Computed values

When LuGaO3 (phase not stated) is measured, the density is 8.8 g/cm³. perovskite LuGaO3 in Pnma was studied in DFT (r2SCAN), where its calculated density equals 9.12 g/cc, its decomposition energy ΔEd (compound minus competing phases) equals 35 meV atom⁻¹ and its cohesive energy Ec equals 6.11 eV per atom.
RaTaNbSe4 in Pbcm (temperature: 300) was studied in DFT (r2SCAN), where its c-axis lattice thermal conductivity at 300 K from the Boltzmann transport equation with r2SCAN equals 3.22 W/mK.
V3WN4 in P-6m2 was studied in DFT (r2SCAN), where its magnetization M equals 0.00 μB/atom.
Within r2SCAN+rVV10, SnGeTe2 in P2_1/m is found to have a magnetization M of 0.00 μB/atom.
Pt2Te3 in P6_3/mmc was studied in r2SCAN+D4, where its formation energy from the elements equals -0.31 eV per atom.
Within r2SCAN+DMFT at 600 K with a fixed double counting, Mn4AsTe2 in I4/mmm (double counting: fixed, bands: r2scan, kelvin: 600) is found to have a relative change in ρ at one-tenth of the assumed scattering rate of 1 %, a DMFT power factor in the paramagnetic state at 600 K of 1.9 μW/(cm K²) and an electronic thermal conductivity κe in the paramagnetic state at 600 K from DMFT of 1.2 W/mK.
Within HSE06+D3, Al2SnSb2 in Pnma is found to have a calculated Eg (direct) of 1.27 eV, a calculated E_gap with SO coupling of 0.97 eV, a calculated density of 4.73 g/cc and a decomposition energy ΔEd (compound minus competing phases) of 39 meV atom⁻¹.
MnCoP8 in P-1 was studied in DFT (r2SCAN), where its shear modulus of elasticity equals 109 GPa and its tensile modulus equals 248 GPa.
Within r2SCAN+U, LiMoO3 in Cc (remark: the magnetic order is undecided) is found to have a magnetization M of 0.00 μB/atom.
Measurements on ZrPdSb (Pnma) find a volume of 19.17 Å³/atom (diffraction). ZrPdSb in Pnma was studied in DFT (r2SCAN), where its V/N equals 19.7 Å³ per atom.
Within r2SCAN+rVV10, the (112) surface of Sr2GeI2 in P21/m is found to have an E_surf of 0.42 J m⁻².
CoAlSi in Aea2 was studied in DFT (r2SCAN), where its magnetization M equals 0.00 μB/atom.
Within DFT (r2SCAN), LiBeTaO4 in Pnma (temperature: 300) is found to have a c-axis lattice thermal conductivity at 300 K from the Boltzmann transport equation with r2SCAN of 6.65 W/mK.
Within DFT (r2SCAN), Be2InGa3Sn2As8 in P-4 is found to have a V/N of 23.2 Å³ per atom.
Within r2SCAN with the coupling to phonons, LiPrTe in I4/mmm is found to have a linear specific heat coefficient at the r2SCAN level of 3.49 mJ/(mol K²).
Ag2PtO3 in C2/m was studied in DFT (r2SCAN), where its V/N equals 13.9 Å³ per atom.